Simulation summary

* Ti4H3 (P42/mmc, #131): r2SCAN average volume per atom 11.1 Å³/atom
* NiO(OH) (Fdd2): r2SCAN average volume per atom 7.2 Å³/atom
* Y3Mg3NiSi2 (P-62m, #189): r2SCAN average volume per atom 21.0 Å³/atom
* Li2BaCdBi2 (Amm2, #38): r2SCAN average volume per atom 30.3 Å³/atom
* BaNi3In4Ga (P6/mmm, #191): r2SCAN average volume per atom 22.4 Å³/atom
* Li2CaMo2N4 (R-3m, #166): r2SCAN average volume per atom 9.8 Å³/atom
* Fe3Mo2O10 (P-1, #2): r2SCAN+U average volume per atom 13.6 Å³/atom
* barium monoferrite (P-62c, #190): r2SCAN+U average volume per atom 16.3 Å³/atom; vs lab value: BaFe2O4 (Cmc21): volume 15.40 Å³/atom (diffraction)
* Mn2Co2Ga (R-3m, #166): r2SCAN average volume per atom 12.3 Å³/atom
* Li3ZnAlS4 (P21, #4): r2SCAN average volume per atom 18.5 Å³/atom
* Bi2I3Cl3 (C2/c, #15): LDA average volume per atom 35.5 Å³/atom
* SrIn2Se4 (Cccm, #66): r2SCAN average volume per atom 29.8 Å³/atom
* MnFeF4 (P2/m, #10): r2SCAN+U average volume per atom 12.6 Å³/atom
* MgIr2 (P63/mmc): PBE average volume per atom 16.5 Å³/atom; vs lab value: volume 16.17 Å³/atom (diffraction)
* YIr2Si2 (P4/nmm, #129): r2SCAN+rVV10 average volume per atom 16.5 Å³/atom; vs lab value: volume 16.12 Å³/atom (293 K, diffraction)
* LuGeCl7 (R-3, #148): HSEsol average volume per atom 34.3 Å³/atom